crystal, symmetry, case, measured, functional, remark, result
ordered In₀.₈Al₀.₂N, "Cm, monoclinic", "neutral In vacancy (site 2 of 4), 30-atom host supercell", -, B3LYP, -, calculated largest energy gap near the Fermi level 0.762 eV; calculated occupied-unoccupied gap 0.762 eV; M_tot per cell 3 μ_B; maximum site-projected spin moment 0.697 μ_B
chalcopyrite CuInS₂, -, -, band gap 1.57 eV, r2SCANh, -, calculated largest energy gap near the Fermi level 1.030 eV; calculated occupied-unoccupied gap 1.030 eV
Ga2Te5, I4/m, "Ir substituting for Te (3-fold site), 1 in 20", "Ga2Te5 (I4/m): smallest direct gap 1.36 eV (film, optical absorption corrected for scattering)", LDA, -, calculated largest energy gap near the Fermi level 0.502 eV; calculated occupied-unoccupied gap 0.000 eV
Ge3N4, P31c, "V substituting for Ge (site 2 of 2), 1 in 12", -, B3PW91, doubtful, calculated largest energy gap near the Fermi level 2.456 eV
CsNO₂, "P3₁21, trigonal", "Ge-on-N substitution, 5.56% Ge doping", -, HSE06, doubtful, calculated largest energy gap near the Fermi level 2.230 eV
In2Al2PSb3, P1, -, -, HSE06, -, calculated largest energy gap near the Fermi level 0.886 eV; calculated occupied-unoccupied gap 0.886 eV
Pb6CdSnS8, P2/m, "neutral S vacancy (next to 2 Cd and 4 Pb), 32-atom cell", -, r²SCAN, -, calculated largest energy gap near the Fermi level 0.332 eV; calculated occupied-unoccupied gap 0.332 eV
K₄AgAuP₂, "C2/m, monoclinic", -, -, HSE06, -, calculated largest energy gap near the Fermi level 1.642 eV; calculated occupied-unoccupied gap 1.642 eV
ordered Mg₀.₅Cd₀.₅Te, "Pmm2, orthorhombic", -, -, PBEsol, -, calculated largest energy gap near the Fermi level 1.381 eV; calculated occupied-unoccupied gap 1.381 eV
Cd4ZnS4Te, Cm, "neutral Cd vacancy (site 2 of 4), 30-atom cell", -, HSE06, -, calculated largest energy gap near the Fermi level 0.731 eV; calculated occupied-unoccupied gap 0.000 eV
MgGeP2O8, C2/m, "neutral Ge vacancy, 48-atom cell", -, HISS, "doubtful: a hybrid seldom loses a moment, so this one has probably kept a false state from its start", calculated largest energy gap near the Fermi level 3.228 eV; calculated occupied-unoccupied gap 0.400 eV; M_tot per cell 0.000 μ_B; maximum site-projected spin moment 0.689 μ_B
Na₂Li₂NpO₅, "Cm, monoclinic", "Ag-on-Na substitution (site 1 of 2), 1 in every 8 substituted", -, DD-RSH-CAM, doubtful, calculated largest energy gap near the Fermi level 4.897 eV
InGa2P3, R3, "neutral P-on-Ga antisite (site 1 of 2), 24-atom cell", -, DD-RSH-CAM, doubtful, calculated largest energy gap near the Fermi level 0.655 eV; calculated occupied-unoccupied gap 0.655 eV
Cd2Zn5S7, R3m, "neutral Zn vacancy (site 1 of 5), 42-atom cell", -, PBEsol, -, calculated largest energy gap near the Fermi level 1.479 eV; calculated occupied-unoccupied gap 0.000 eV
AgIn₅S₄Se₄, "P4̄2m, tetragonal", -, -, HSE06, -, calculated largest energy gap near the Fermi level 1.206 eV; calculated occupied-unoccupied gap 1.206 eV
ScPbIO6, P312, -, -, HSE06, -, calculated largest energy gap near the Fermi level 3.329 eV; calculated occupied-unoccupied gap 3.329 eV
NiF₄, "P1̄, triclinic", "O-on-F substitution (3-fold site), 1 in every 28 substituted", -, HSE06, doubtful, calculated largest energy gap near the Fermi level 2.879 eV
MgZnSnO₄, "Cm, monoclinic", "neutral Mg vacancy (6-fold site), 28-atom host supercell", -, WC, -, calculated largest energy gap near the Fermi level 0.523 eV; calculated occupied-unoccupied gap 0.000 eV
Cs₂AgCl₇, "C2/m, monoclinic", "neutral Cl vacancy (2-fold site), 30-atom host supercell", -, HSEsol, -, calculated largest energy gap near the Fermi level 1.610 eV; calculated occupied-unoccupied gap 1.195 eV; M_tot per cell 1 μ_B; maximum site-projected spin moment 0.281 μ_B
Sn3Ge3Se2Te4, P1, "neutral Se interstitial, 24-atom cell", -, HSE06, -, calculated largest energy gap near the Fermi level 0.364 eV; calculated occupied-unoccupied gap 0.364 eV
HP3-SiS₂, -, -, -, mTASK, -, calculated largest energy gap near the Fermi level 4.737 eV; calculated occupied-unoccupied gap 4.737 eV
w-InN, -, "Bi-on-In substitution, 1 in every 18 substituted", "undoped InN (wurtzite, P63mc): band gap 0.7 eV (298 K, approximate)", SG4, -, calculated largest energy gap near the Fermi level 0.245 eV; calculated occupied-unoccupied gap 0.245 eV
Pb3CdS2Se2, R-3m, -, -, optB88-vdW, -, calculated largest energy gap near the Fermi level 0.599 eV; calculated occupied-unoccupied gap 0.599 eV
Zn₃SSe₂, "P3m1, trigonal", "neutral S vacancy (site 1 of 2), 36-atom host supercell", -, PBEsol, -, calculated largest energy gap near the Fermi level 1.281 eV; calculated occupied-unoccupied gap 1.281 eV
zinc-blende GaP, "F4̄3m, cubic", "As-on-Ga substitution, 1 in every 16 substituted", undoped GaP (F-43m): band gap 2.26 eV (300 K), PBEsol+D3(BJ), -, calculated largest energy gap near the Fermi level 0.513 eV; calculated occupied-unoccupied gap 0.513 eV
Mg5Zn3O8, F222, "neutral O vacancy (site 1 of 3), 32-atom cell", -, r²SCAN, -, calculated largest energy gap near the Fermi level 2.727 eV; calculated occupied-unoccupied gap 2.727 eV
AuCoS2, P2/c, "Ag substituting for Au, 1 in 8", -, HSE06, -, calculated largest energy gap near the Fermi level 0.903 eV; calculated occupied-unoccupied gap 0.903 eV
InGeS₃, -, "Zn-on-In substitution in a sheet, 1 in every 8 substituted", -, HISS, "doubtful: the k-mesh, or the interpolation on it, may be too coarse", calculated largest energy gap near the Fermi level 2.628 eV
Na₃AlAs₂, "Ibam, orthorhombic", "neutral Al vacancy, 48-atom host supercell", -, HSE06+SOC, doubtful, calculated largest energy gap near the Fermi level 0.442 eV
KTlCl2, R3m, "Rb substituting for K, 1 in 7", -, r²SCAN, -, calculated largest energy gap near the Fermi level 4.236 eV; calculated occupied-unoccupied gap 4.236 eV
Mg₂CdZn₂O₅, "C2, monoclinic", -, -, LDA, -, calculated largest energy gap near the Fermi level 1.238 eV; calculated occupied-unoccupied gap 1.238 eV
Mg₂CuInS₄, "I4̄2m, tetragonal", "Bi-on-S substitution, 1 in every 16 substituted", -, HSE06, -, calculated largest energy gap near the Fermi level 0.657 eV; calculated occupied-unoccupied gap 0.000 eV; M_tot per cell 1 μ_B; maximum site-projected spin moment 0.328 μ_B